DFT results

At the PBE+D3 level, Mn3Sn (space group P63/mmc) shows a mean atomic volume of 13.8 Å³/atom. As measured, Mn3Sn (P63/mmc) has a volume of 15.77 Å³/atom (diffraction).
According to r²SCAN0, C14 HfMn2 (space group P63/mmc) has a mean atomic volume of 18.7 Å³/atom. In experiments on it, the volume is 14.79 Å³/atom (diffraction).
According to vdW-DF2, alpha-stannous oxide has a mean atomic volume of 21.6 Å³/atom. When SnO (P4/nmm) is measured, the volume is 18.13 Å³/atom (296 K, diffraction).
At the r²SCAN+D3 level, β-lead(IV) oxide shows a mean atomic volume of 14.0 Å³/atom. Experimentally, it has a volume of 13.87 Å³/atom (diffraction).